Q: What does DFT (LDA) give for Ba2CaTe3 (P-3m1)?
A: The formation energy is -1.74 eV per atom.

Measurements on H2 (solid, P63/mmc) at ambient pressure find a density of 0.087 g/cm³ (14 K).
Q: What does HSE06+D3 give for tetragonal H (I4/mmm, no. 139) (P = 1 GPa)?
A: The density is 0.198 g/cm³.

Task: estimate the mBJ result for orthorhombic AlB2N3 (Cmc2_1, no. 36) (+3% biaxial strain parallel to (001)).
Answer: computed band gap 5.46 eV

Q: What does M06-SX give for B3 BeS?
A: The computed smallest direct gap is 7.154 eV.

Task: estimate the LAK result for PbSiCSn (P3m1) (remark: doubtful: it includes the strain energy of another functional's geometry).
Answer: formation energy 0.75 eV per atom

Q: What does MN12-SX give for orthorhombic Ba2BiKO5 (Immm, no. 71) (-2% biaxial strain parallel to (010))?
A: The computed band gap is 3.19 eV.

Q: What does HLE16 give for H4FeO2Br2 (C2/m)?
A: The largest spin moment on one atom is 3.593 μB.

Task: estimate the SevenNet-l3i5 (machine-learned potential) result for Pb2HgSnS4 (Pmm2).
Answer: formation energy -0.37 eV per atom

Task: estimate the OFR2 result for rhombohedral AlCuSr2 (R3m, no. 160).
Answer: density of states within about 0.2 eV of the Fermi level 0.937 states/eV per atom and mean Fermi velocity 3.236 10⁵ m/s

Task: estimate the WC result for Mg4GeSe3S2 (Cm) (remark: doubtful).
Answer: electron effective mass 0.15 electron masses

When unstrained GeP2Zn (I-42d) is measured, the band gap is 2.0 eV (single crystal, absorption edge and electroreflectance).
Q: What does DD-RSH-CAM give for chalcopyrite GeP2Zn (-1% biaxial strain parallel to (001))?
A: The computed band gap is 1.86 eV.

Q: What does optB88-vdW give for TaV2C2 (R-3m)?
A: The volume is 11.2 Å³ per atom.

Experimentally, unstrained CoPd3 (phase not stated) has a saturation moment per atom of 0.84 μB.
Q: What does DFT-HSE06 give for tetragonal CoPd3 (P4/mmm, no. 123) (-1% biaxial strain parallel to (001))?
A: The magnetic moment is 0.82 μB per atom.

Task: estimate the DFT-PBEsol result for GaZn2SbSO5 (P1).
Answer: volume 12.2 Å³ per atom

Task: estimate the DFT-PBEsol result for tetragonal Cs2GeTe4Zn (I-42m, no. 121) (in the unit cell of Cs2ZnSnTe4).
Answer: lowest optical phonon at the zone centre (negative if imaginary) 36.38 cm⁻¹

Task: estimate the SevenNet-0 (machine-learned potential) result for Ga4NAs3 (Amm2).
Answer: lowest optical phonon at the zone centre (negative if imaginary) 23.46 cm⁻¹

In experiments on unstrained O2Ti (P42/mnm), the electronic permittivity is 6.34 (average over crystal directions). In experiments on unstrained O2Ti (brookite, Pbca), the refractive index is 2.586 (natural mineral).
Q: What does DFT-r2SCAN give for brookite O2Ti (Pbca, no. 61) (under uniaxial strain of +0.8% in the [001] direction)?
A: The lowest optical phonon at the zone centre (negative if imaginary) is 121.2 cm⁻¹, the mean electronic relative permittivity is 6.350 and the long-wavelength refractive index (mean over directions) is 2.520.

Task: estimate the DFT (LDA) result for monoclinic AgCuV10 (C2/m, no. 12) (remark: doubtful: it includes the strain energy of another functional's geometry).
Answer: energy of mixing from V5Ag and V5Cu in the Cmmm structure 7.274 meV/atom

Task: estimate the DFT-r2SCAN result for hexagonal B2Co (P6_3/mmc, no. 194) (remark: without LO-TO splitting).
Answer: highest zone-center phonon 699 cm⁻¹

Task: estimate the DFT-PBEsol result for rhombohedral Cd3Mg2S4Se (R3m, no. 160) (+1.5% equibiaxial strain in (10-10), other strain components zero).
Answer: energy relative to the unstrained cell 4.284 meV/atom and mean in-plane stress, positive in tension 1.814 GPa

Q: What does rev-vdW-DF2 give for orthorhombic Ag2Cs2HfS4 (C222, no. 21)?
A: The electron effective mass is 0.35 electron masses.

Task: estimate the DFT-HSE06 result for tetragonal Al2InSb3 (I-4m2, no. 119).
Answer: computed band gap 1.49 eV

Task: estimate the DFT-HSE06 result for cubic CuGaIrMg (F-43m, no. 216) (remark: without LO-TO splitting).
Answer: highest zone-center phonon 312 cm⁻¹

Task: estimate the DFT-r2SCAN result for tetragonal P2Ru2Y (I4/mmm, no. 139) (in the unit cell of ScRu2P2).
Answer: density of states within about 0.2 eV of the Fermi level 0.336 states/eV per atom

Q: What does TM give for cubic CuGaZr6 (Pm-3, no. 200)?
A: The volume is 20.0 Å³ per atom.

Task: estimate the DFT-HSE06 result for orthorhombic Ir5Ta3 (Amm2, no. 38) (P = 12 GPa).
Answer: lowest optical phonon at the zone centre (negative if imaginary) 90.78 cm⁻¹

Task: estimate the mBJ result for orthorhombic HfO8SiTi2 (Imm2, no. 44).
Answer: computed smallest direct gap 3.075 eV

Q: What does PET-MAD-S 1.6 (machine-learned potential) give for orthorhombic BaCdSr3Zn (Amm2, no. 38)?
A: The shear modulus (Hill average) is 10.88 GPa, the Young's modulus (Hill average) is 26.83 GPa, the highest zone-centre vibration of the computed cell is 111.8 cm⁻¹, the energy of mixing from Ba4ZnCd and Sr4ZnCd in the Cmmm structure is 5.276 meV/atom, the Poisson's ratio (Hill average) is 0.233 and the longitudinal speed of sound in a polycrystal is 2.816 km/s.

Task: estimate the DFT-r2SCAN result for Si2GeSn (Fmm2).
Answer: volume 25.4 Å³ per atom

Task: estimate the PET-OMat-S (machine-learned potential) result for cubic CoGd3Sn (Pm-3m, no. 221).
Answer: lowest optical phonon at the zone centre (negative if imaginary) 44.53 cm⁻¹

Task: estimate the DFT-r2SCAN result for tetragonal Al2As3In (I-4m2, no. 119).
Answer: shear modulus (Hill average) 38.81 GPa, Young's modulus (Hill average) 98.26 GPa, elastic constant C11 130.4 GPa, elastic constant C12 27.80 GPa and elastic constant C13 52.37 GPa

Task: estimate the AM05 result for tetragonal Al6CoCu2Ir2Ni (I4mm, no. 107).
Answer: density of states within about 0.4 eV of the Fermi level 0.288 states/eV per atom and energy of mixing from IrCoCuAl3 and IrNiCuAl3 in the P4mm structure 0.598 meV/atom